Compound, Symmetry, Case, lab value, Method, Remark, Result
AlB2N3, I-4m2, "(001) plane strained biaxially by +1%, remaining dimensions unchanged", -, PET-OMat-S (machine-learned potential), -, "energy relative to the unstrained cell 3.115 meV/atom; mean in-plane stress, positive in tension 6.626 GPa"
AgAuPdY, F222, -, -, LDA, -, computed band gap 0.00 eV
GaAl4As5, Cm, -, -, r²SCAN+D4+SOC, doubtful: it includes the strain energy of another functional's geometry, formation energy -0.58 eV/atom
CuSi2, P4/mmm, -, -, PBEsol, -, formation energy 0.18 eV/atom
InBiO2S, P4mm, -, -, PBEsol, -, elastic constant C33 129.8 GPa; elastic constant C44 12.57 GPa; Poisson's ratio (Hill average) 0.360; longitudinal speed of sound in a polycrystal 4.282 km/s; transverse speed of sound in a polycrystal 2.002 km/s; elastic Debye temperature 255.3 K
AgCa2, I4/mmm, -, -, BLYP, -, bulk modulus 30 GPa
ScBr2I, C2/m, lattice fixed to that of TlBr2I, -, HSE06, -, computed band gap 0.56 eV
Mg3GeS4, I-42m, -, -, PBEsol, -, lowest optical phonon at the zone centre (negative if imaginary) 78.12 cm⁻¹; mean electronic relative permittivity 5.489; long-wavelength refractive index (mean over directions) 2.343; birefringence (extraordinary less ordinary index) -0.063
AgPtScMg, F-43m, -, -, r2SCAN, -, formation energy -0.74 eV/atom
In2AlGaB2P6, P1, -, -, RPA@r²SCAN, -, energy of mixing from InGaBP3 and InAlBP3 in the Cm structure 5.104 meV/atom
Co4PdPt, F-43m, -, -, r2SCAN, -, density of states within about 0.4 eV of the Fermi level 0.938 states/eV per atom; spin polarisation near the Fermi level -71.48 %; highest zone-centre vibration of the computed cell 397.6 cm⁻¹; largest spin moment on one atom 2.089 μB
IrBiSe, P213, -, -, SCAN, -, computed band gap 0.75 eV
orthorhombic AgCNS, -, ε_biax = -3% in the (001) plane, unstrained AgCNS (Pnnm): volume = 20.16 Å³/atom (diffraction), TM, doubtful: it relaxed to a cell whose proportions differ from the given one's by over 8%, volume 18.5 Å³/atom
AuPtIrHf, Pmmm, -, -, PBEsol, -, formation energy -0.75 eV/atom
V4ZnAlN2, P-6m2, -, -, PET-OMat-S (machine-learned potential), -, shear modulus (Hill average) 97.59 GPa; Young's modulus (Hill average) 241.6 GPa; elastic constant C11 278.7 GPa; elastic constant C12 63.55 GPa; elastic constant C13 109.9 GPa; elastic constant C33 259.1 GPa
Sn4SeTe3, R-3m, lattice fixed to that of Pb4SeTe3, -, TASK, -, computed band gap 0.66 eV
In3MgSr2, Cm, -, -, TPSS, doubtful: it includes the strain energy of another functional's geometry, formation energy -0.40 eV/atom
PbAuAsO4, P-1, -, -, r2SCAN, -, electron effective mass 0.67 m_e
PtTaS3Se, P3m1, -, -, rVV10, -, bulk modulus 47 GPa
delafossite CoPtO2, -, ε_biax = +1.5% in the (10-10) plane, -, PBEsol, -, volume 10.3 Å³/atom
MgNbVO2F8, Cm, -, -, r²SCAN+D3(BJ), -, lowest optical phonon at the zone centre (negative if imaginary) 42.45 cm⁻¹
In7As2Sb5, R3m, -, -, PET-MAD-S 1.6 (machine-learned potential), -, volume 33.0 Å³/atom
SnSi5, I-4m2, -, -, WC, -, computed band gap 0.20 eV
ZrSi2CGe2, Imm2, -3% biaxial strain in the (100) plane, -, v2-sregTM, -, density of states within about 0.2 eV of the Fermi level 0.331 states/eV per atom